Crystal	Symmetry	System	Theory	Remark	Volume per atom [Å^3/atom]	measured
Pb<sub>3</sub>MgSe<sub>2</sub>Te<sub>2</sub>	R3m	-	PBEsol	-	28.9	-
RhPtAl2	Pmmm	-	r2SCAN	-	13.8	-
Sn<sub>2</sub>Pt<sub>2</sub>S<sub>7</sub>Te	Cm	-	PBEsol	-	22.8	-
LiYSSe	R3m	-	r2SCAN	-	21.8	-
Pt<sub>2</sub>CuAl<sub>3</sub>	P4/mmm	-	LDA	-	13.7	-
SrAg<sub>6</sub>F<sub>8</sub>	R-3	uniaxially strained by -3% along [1-100]	PET-MAD-S 1.6 (machine-learned potential)	-	15.5	-
YVSe<sub>4</sub>	I4<sub>1</sub>/amd	-	PET-OMAD-S (machine-learned potential)	-	26.9	-
CsLiPdF<sub>6</sub>	P312	-	PBEsol	-	17.5	-
MgZnSe2	P3m1	-	PBEsol	-	24.3	-
InAl3PAs3	Pmm2	-	PBEsol	-	23.4	-
wolframite-type ScTaO<sub>4</sub>	-	-	HSE12s+SOC	-	11.5	-
MnZnSe<sub>2</sub>	P-4m2	-	rVV10	not the ground state	23.6	-
ordered Sc<sub>0.5</sub>Al<sub>0.5</sub>N	P4/mmm	under 6 GPa	r2SCAN	-	9.8	-
ordered Sn<sub>0.25</sub>Si<sub>0.5</sub>Ge<sub>0.25</sub>	Cm	-	PBEsol	-	23.9	-
MgGa<sub>5</sub>O<sub>8</sub>	F-43m	-	HSE06	-	10.6	-
Al4P2BiSb	P-4m2	-	r2SCAN	-	25.2	-
CdI2-type SnSe<sub>2</sub>	-	uniaxially strained by +4.5% along [11-20]	r2SCAN+rVV10	-	26.8	unstrained SnSe2 (P-3m1): volume = 25.73 Å³/atom (diffraction)
MgSc<sub>2</sub>Cu	P4/mmm	-	r2SCAN	-	20.3	-
KYIn<sub>2</sub>I<sub>6</sub>	R3	-	HSE06	-	47.9	-
HgSnAs<sub>2</sub>	I-42d	-	r2SCAN+D3(BJ)+SOC	-	27.9	-
D022 VNi3	I4/mmm	+0.8% uniaxial strain along [001]	PBEsol	-	10.8	unstrained VNi3 (I4/mmm): volume = 11.14 Å³/atom (diffraction)
AgInTe2	R3m	-	PBEsol+D3(BJ)	-	31.8	AgInTe2 (I-42d): volume = 33.02 Å³/atom (diffraction)
SrTi<sub>2</sub>N<sub>3</sub>	Immm	-	HSE03	-	12.4	-
CrTi<sub>2</sub>SiC<sub>4</sub>	P3m1	-	r2SCAN+rVV10	-	11.8	-
In<sub>2</sub>Ga<sub>3</sub>P<sub>3</sub>As<sub>2</sub>	R3m	+1.5% (11-20) biaxial strain	HSE03	-	24.1	-
moganite (SiO2)	C2/c	+1.5% biaxial strain in the (010) plane	MACE-MPA-0 (machine-learned potential)	-	14.2	unstrained SiO2 (C2/c): volume = 12.67 Å³/atom (298 K, diffraction)
HfSn<sub>2</sub>Te<sub>6</sub>	P-3m1	-1% (0001) biaxial strain	rVV10	-	32.5	-
VN<sub>2</sub>F<sub>4</sub>	P-1	-	LDA	-	12.6	-
ordered PbSe<sub>0.5</sub>Te<sub>0.5</sub>	C2/m	-	PET-OMAD-S (machine-learned potential)	-	30.9	-
Ru2Cu	P-6m2	-	PET-OMat-S (machine-learned potential)	-	13.4	-
L10 NiPt	P4/mmm	-	EAM (force field)	-	12.6	-
KAgO	P4/nmm	-	PBEsol	-	16.8	KAgO (I-4m2): volume = 22.34 Å³/atom (diffraction)